DFT results

1. Pd4Ag3 (I4/mmm): r2SCAN meta-GGA formation energy -0.06 eV per atom
2. PtRhB₂ (I4̄m2, #119), P = 1.5 GPa: r2SCAN meta-GGA density of states within about 0.2 eV of the Fermi level 0.446 states/eV per atom, mean Fermi velocity 5.079 10⁵ m/s
3. PdAuIn2 (P4/mmm): r2SCAN meta-GGA (remark: without LO-TO splitting) highest zone-center phonon frequency 153 cm⁻¹
4. CsKCa2Sb2 (P4mm): r2SCAN meta-GGA volume 41.6 Å³ per atom
5. AgCuBi (C2/m, #12): DFT (PBEsol) lowest optical phonon at the zone centre (negative if imaginary) 50.02 cm⁻¹
6. Cs2Be2Br5Cl (Cm): DFT (PBEsol) mean electronic relative permittivity 2.940, long-wavelength refractive index (mean over directions) 1.715
7. LaYCu₂ (P4/mmm, #123): DFT (PBEsol) (remark: doubtful) mean Fermi velocity 4.167 10⁵ m/s
8. Ba₂HgBiSb (P2₁/m, #11): r2SCAN meta-GGA formation energy -0.94 eV per atom
9. VRh (P4/mmm, #123): r2SCAN meta-GGA density 9.533 g/cm³, mean distance to the nearest neighbour 2.642 Å, lattice constant a 2.720 Å, lattice constant c 3.623 Å, mean distance from the Rh site to its 12 nearest neighbours 2.668 Å [experimental value: a = 2.749, c = 3.595 Å (diffraction)]
10. Rb₂CdF₂I₂ (I4/mmm, #139): B3LYP+SOC (remark: doubtful: it relaxed to a cell whose proportions differ from the given one's by over 8%) lowest optical phonon at the zone centre (negative if imaginary) 34.16 cm⁻¹
11. FrNiH (Cmcm, #63): BEEF-vdW lowest optical phonon at the zone centre (negative if imaginary) 32.52 cm⁻¹
12. lithia (Li₂O) (P4₂/mnm, #136), +1% (001) biaxial strain: PET-OMAD-S (machine-learned potential) volume 9.5 Å³ per atom [experimental value: unstrained Li2O (Fm-3m): volume = 8.22 Å³/atom (diffraction)]
13. 1T-hafnium disulphide, strained +3% in shear between [11̄00] and [112̄0]: r2SCAN+D3(BJ) computed band gap 1.29 eV [experimental value: unstrained HfS2 (P-3m1): band gap = 1.7 eV]
14. Ba₂PbSrO₄ (P4/mmm, #123): SevenNet-l3i5 (machine-learned potential) bulk modulus 74 GPa
15. MgCdTeS (Pm, #6): r2SCAN+D3(BJ) computed band gap 1.47 eV
16. MnBeZn₂O₄ (I4̄2m, #121), under uniaxial strain of -0.8% in the [110] direction: PET-OMat-S (machine-learned potential) volume 11.1 Å³ per atom
17. Ta₂Nb₃VN₆ (P6̄m2, #187): optPBE-vdW formation energy -1.20 eV per atom
18. Ca₃Mn₂O₅ (Immm, #71): HSE06 hybrid DFT net magnetic moment 0.68 μB per atom
19. BaCaCu4Si4N2 (Cmmm): HSE06 hybrid DFT volume 15.9 Å³ per atom
20. Ga₂GeSb₂Te₇ (P3̄m1, #164): r2SCAN meta-GGA density of states within about 0.4 eV of the Fermi level 0.293 states/eV per atom
21. In5PSb4 (R3m), -3% biaxial strain in the (0001) plane: r2SCAN meta-GGA lattice constant a 4.411 Å, lattice constant c 56.74 Å, density 5.691 g/cm³, mean distance to the nearest neighbour 2.714 Å, shortest distance from In to its first shell of neighbours 2.558 Å, longest distance from In to its first shell of neighbours 2.840 Å
22. Y₄Te₃SeS₃ (C2, #5): DFT-LDA (remark: doubtful: it includes the strain energy of another functional's geometry) formation energy -1.75 eV per atom
23. Sc2SiSe (R-3m): HSE06 hybrid DFT formation energy -1.32 eV per atom
24. Pt2RhAl (P4/mmm): optPBE-vdW density of states within about 0.2 eV of the Fermi level 0.734 states/eV per atom, mean Fermi velocity 4.665 10⁵ m/s
25. In3P2As (P-3m1): optB88-vdW density of states within about 0.2 eV of the Fermi level 0.514 states/eV per atom
26. YInSe2 (R-3m): PET-OMat-S (machine-learned potential) formation energy -1.33 eV per atom
27. Mg2Pb2SSe3 (P3m1): HISS mean electron effective mass 0.63 electron masses
28. InAlO₃ (R3m, #160), under uniaxial strain of +1.5% in the [112̄0] direction: DFT (PBEsol) volume 11.0 Å³ per atom
29. pyrite-type nickel diarsenide (Pa3̄, #205): DFT (PBEsol) formation energy -0.29 eV per atom
30. Ag₂GaAlO₄ (I4̄, #82): MVS mean electron effective mass 0.32 electron masses
31. Mg2Cd3Te5 (I-4m2): r2SCAN+D3(BJ) (remark: without LO-TO splitting) highest zone-center phonon frequency 283 cm⁻¹
32. CdI2-type silicon disulfide (P3̄m1, #164), under uniaxial strain of -0.5% in the [112̄0] direction: HSE06+BSE binding energy of the lowest direct exciton 0.351 eV